When CaTiO2Cl2 (Pmm2) is calculated with PBE+D3(BJ), the atomic volume is 18.3 Å³ per atom.
We ran GGA-PBEsol on O6 Sn1 Sr2 Ti1 (P4/mmm) and found that its softest optical mode frequency at q = 0 (negative if unstable) is -190.6 cm⁻¹.
When hafnium orthosilicate (Cmmm) is calculated with GGA-PBE, the atomic volume is 10.3 Å³ per atom. In experiments on HfSiO4 (I41/amd), the volume is 10.73 Å³/atom (diffraction).
When Ge1 Ni1 Si1 Ta1 (Pm) is calculated with PET-OMat-S (machine-learned potential), the atomic volume is 14.8 Å³ per atom.
We ran r2SCAN meta-GGA on Hg5 Pb1 S3 Se3 (Cm) and found that its calculated smallest valence-to-conduction band gap at the same k-point is 0.348 eV.
We ran GGA-PBE on ordered PtS0.5Se1.5 (P-3m1) (P-3m1 configuration, 12% heteroatomic pairs) (remark: doubtful: it includes the strain energy of another functional's geometry) and found that its energy difference ΔE with respect to the P-3m1 arrangement having 25% dissimilar-atom pairs is -0.617 meV per atom.
When B13Ge2 (R-3m) is calculated with GGA-PBE, the elastic stiffness coefficient c33 is 311.6 GPa, the elastic stiffness coefficient c44 is 81.76 GPa, the VRH Poisson's ratio is 0.216, the longitudinal wave velocity of the polycrystalline aggregate is 9.278 km s⁻¹, the polycrystalline shear wave velocity is 5.585 km s⁻¹ and the Debye temperature from elastic constants is 872.9 K.
We ran GGA-PBEsol on Al1 Fe2 O4 (Imma) (remark: not the ground state; doubtful: the run may have ended in a false, metastable or unconverged electronic or spin state) and found that its atomic volume is 10.1 Å³ per atom.
When Al2 C1 N1 Ti4 (P-3m1) is calculated with SevenNet-l3i5 (machine-learned potential), the atomic volume is 13.7 Å³ per atom.
We ran DFT-LDA on hexagonal diamond silicon and found that its atomic volume is 19.7 Å³ per atom. Measurements on Si (Fd-3m) find a volume of 20.02 Å³/atom (298 K, diffraction).
When Hf1 Mo1 N4 Ti2 (P3m1) (P = 1.5 GPa) is calculated with PET-MAD-S 1.6 (machine-learned potential), the atomic volume is 10.0 Å³ per atom.
We ran SevenNet-0+D3(BJ) (machine-learned potential) on Sr2HfSnO6 (I4/m) (+2% uniaxial strain along [110]) and found that its atomic volume is 13.7 Å³ per atom.
We ran PET-OMat-S (machine-learned potential) on a two-dimensional (2D) nanosheet of ordered Zr0.5Ti0.5Te2 (isotropic in-plane strain of -3%) and found that its elastic strain energy is 13.29 meV per atom and its avg. in-plane σ_2D (tension > 0) is -1.649 N/m.
We ran LAK on Ge4 Ni1 Pd1 (R-3m) and found that its D(E) averaged from about 0.2 eV below to about 0.2 eV above E_F is 0.346 states/eV per atom.
We ran GGA-PBEsol on Ag3 Li4 Na1 S4 (P-43m) and found that its conduction-band effective mass is 0.19 m_e.
We ran GGA-PBEsol on full-Heusler MnPd2Sb and found that its largest local magnetic moment (spin contribution) is 3.905 μ_B. Experimentally, it has an ordered moment of 4.4 μB (for Mn, magnetic and neutron diffraction study).